Q: What does rev-vdW-DF2 give for SeO3 [P-42_1c, tetragonal] (at 6 GPa) (remark: doubtful)?
A: The hole mass (harmonic mean over directions) is 4.420 m_e.

Experiment gives unstrained Cu3AsS4 (I-42m) a band gap of 1.2 eV.
Q: What does DFT-PBEsol give for Cu3AsS4 [I-42m] (-1.2% biaxial strain in the (100) plane)?
A: The computed band gap is 0.00 eV.

Q: What does DFT-r2SCAN give for Ru2N [I4_1/amd, tetragonal]?
A: The lattice constant a is 4.048 Å, the lattice constant c is 8.246 Å, the density is 10.63 g/cm³ and the mean distance to the nearest neighbour is 2.029 Å.

Experiment gives HgS (F-43m) a volume of 25.05 Å³/atom (diffraction).
Q: What does WC give for beta-HgS [F-43m, cubic]?
A: The volume is 25.7 Å³/atom.

Task: estimate the PET-OMAD-S (machine-learned potential) result for Ta8Ru [I4/mmm, tetragonal] (-1.5% biaxial strain in the (100) plane).
Answer: volume 16.9 Å³/atom

Q: What does DFT-r2SCAN give for Mg2AlBiO6 [R3, rhombohedral] (+1.6% biaxial strain in the (0001) plane)?
A: The energy relative to the unstrained cell is 5.588 meV/atom and the mean in-plane stress, positive in tension is 5.621 GPa.

Q: What does DFT-PBEsol give for MnCu4Hg5 [P4/mmm] (-2.4% biaxial strain in the (001) plane)?
A: The net magnetic moment is 0.36 μB/atom.

Task: estimate the DFT-PBEsol result for MgScAu4Zn2 [R3m, rhombohedral] (R3m order with 50% unlike pairs).
Answer: density of states within about 0.4 eV of the Fermi level 0.379 states/eV per atom and energy relative to the R-3m order with 100% unlike pairs 32.95 meV/atom

Q: What does DFT-PBEsol give for Co4Au [I4/m] (no spin)?
A: The lattice constant a is 5.663 Å, the lattice constant c is 3.530 Å, the density is 12.69 g/cm³ and the mean distance to the nearest neighbour is 2.396 Å.

Q: What does DFT-r2SCAN give for Au4In3Sb3 [P3m1] (+2% biaxial strain in the (0001) plane)?
A: The volume is 24.7 Å³/atom.

Task: estimate the optB86b-vdW result for CdZrSi2O7 [C2, monoclinic] (remark: doubtful: it includes the strain energy of another functional's geometry).
Answer: formation energy -2.85 eV/atom

Task: estimate the DFT-r2SCAN result for CaWAs3 [C2/m, monoclinic].
Answer: volume 25.3 Å³/atom